Computed values

Compound & Symmetry & Case & Theory & Remark & Result & experiment \\
\hline
monoclinic Ta$_{2}$Nb$_{2}$Si$_{3}$Ge & Pm & biaxially strained by +1.5% in the (001) plane & PET-OMat-S (machine-learned potential) & - & strain energy E$_{s}$ 2.978 meV/atom; mean in-plane stress σ$_{∥}$ (positive = tensile) 1.815 GPa & - \\
trigonal gallium aluminum nitride Ga$_{3}$AlN$_{4}$ & P3m1 & biaxially strained by -0.5% in the (0001) plane & LDA & - & CBM effective mass 0.23 mₑ & - \\
SnGe & F-43m & at 6 GPa & HSE06+D3(BJ) & - & calculated minimum direct energy gap 0.790 eV & - \\
4H-silicon carbide & - & biaxially strained by +1% in the (11-20) plane & r²SCAN & - & directionally averaged hole effective mass (harmonic mean) 0.634 mₑ & unstrained SiC (4H, P63mc): hole mass 1 m_e (300 K) \\
monoclinic cadmium cobalt telluride CdCoTe$_{2}$ & Cm & - & PET-OMat-S (machine-learned potential) & doubtful & compression modulus 38 GPa & - \\
wurtzite gallium(III) arsenide & P6$_{3}$mc & - & GFN1-xTB (tight binding) & - & compression modulus 53 GPa & GaAs (zincblende, F-43m): bulk modulus 77 GPa \\
MgCd2ZnO4 & Amm2 & - & GGA-PBE & doubtful: it includes the strain energy of another functional's geometry & E$_{f}$ -1.49 eV per atom & - \\
B-tantalum(V) oxide & - & at a pressure of 4 GPa & r²SCAN & - & volume per atom 11.7 A^3/atom & Ta2O5 (Pmmm) at ambient pressure: volume 12.73 Å³/atom (diffraction) \\
monoclinic Co$_{4}$SiGe$_{3}$ & Cm & - & r2SCAN+rVV10 & - & E$_{f}$ -0.15 eV per atom & - \\
monoclinic SnGe$_{2}$SiO$_{8}$ & P2/m & biaxially strained by +1% in the (001) plane & rigid-ion Morse (force field) & - & strain energy E$_{s}$ 2.653 meV/atom; mean in-plane stress σ$_{∥}$ (positive = tensile) 4.321 GPa & - \\
cubic PdSiC & F-43m & keeping the NiSiC lattice & LDA & - & DOS near E$_{F}$ (about ±0.2 eV) 0.324 states/eV per atom; average v$_{F}$ 5.270 10⁵ m/s & - \\
Li2TaNbSe6 & P4/m & - & GGA-PBEsol & - & E$_{f}$ -0.68 eV per atom & - \\